Simulation summary

Formula; Symmetry; Case; Method; Result; experimental value
α-quartz germanium(IV) oxide; P3121, #152; -3% [0001] uniaxial strain; LDA; calculated smallest direct gap 3.582 eV; unstrained GeO2 (hexagonal, quartz type, P3121): band gap 6.6 eV
SnCs2ClBr5; I4mm, #107; -; TPSSh; calculated smallest direct gap 2.638 eV; -
rhombohedral cadmium metastannate; -; +1.2% [1-100] uniaxial strain; GW (G0W0 from HSE06); calculated smallest direct gap 3.147 eV; unstrained CdSnO3 (ilmenite, R-3): band gap 3.07 eV
NiSrSO6; P312, #149; +1% equibiaxial strain in (0001); HSE06; "calculated smallest direct gap 3.017 eV; hole mass (harmonic mean over directions) 3.054 m_e; energy relative to the unstrained cell 2.259 meV/atom; mean in-plane stress, positive in tension 3.458 GPa"; -
Ta2Mg2O7; C2/m, #12; -1.5% [100] uniaxial strain; HSE06; "calculated smallest direct gap 5.563 eV; median energy of the optical transitions 10.48 eV"; -
wurtzite cadmium(II) selenide; -; -; DD-r2SCANH; calculated smallest direct gap 1.921 eV; band gap 1.74 eV (hexagonal)
C2H6N10S2; P-1, #2; -0.5% equibiaxial strain in (001); PBE0-1/3; calculated smallest direct gap 4.794 eV; -
beta-InSe; P63/mmc; +1% uniaxial strain along [0001]; DD-r2SCANH; calculated smallest direct gap 1.645 eV; unstrained InSe (P63/mmc): band gap 1.34 eV (single crystal, 17 K, optical absorption edge)
Hf2GaRbO6; P4/mmm, #123; pressure: 10 GPa; r²SCAN; calculated smallest direct gap 2.322 eV; -
C13P2; R-3m; -; HSE06; calculated smallest direct gap 3.344 eV; -
Ga2SbP; Pmc21, #26; -; HSE06; "calculated smallest direct gap 0.853 eV; shear modulus (Hill average) 43.43 GPa; Young's modulus (Hill average) 107.3 GPa; Poisson's ratio (Hill average) 0.235; Vickers hardness (empirical estimate) 6.558 GPa; longitudinal speed of sound in a polycrystal 5.018 km/s"; -
PbSeS; P2/m, #10; -; r²SCAN; calculated smallest direct gap 0.819 eV; -
aluminum(III) oxide (Al2O3); Pbca, #61; -; DD-RSH-CAM; calculated smallest direct gap 9.814 eV; Al2O3 (α, R-3c): band gap 8.7 eV (single crystal)
Cs3SbO4; Imm2, #44; -; mBJ; calculated smallest direct gap 4.971 eV; -
C2H8N4O3; P21/c, #14; -; rVV10; calculated smallest direct gap 5.060 eV; -
Sr2ZnO2Cl2; C2/m; -; LDA; calculated smallest direct gap 3.936 eV; -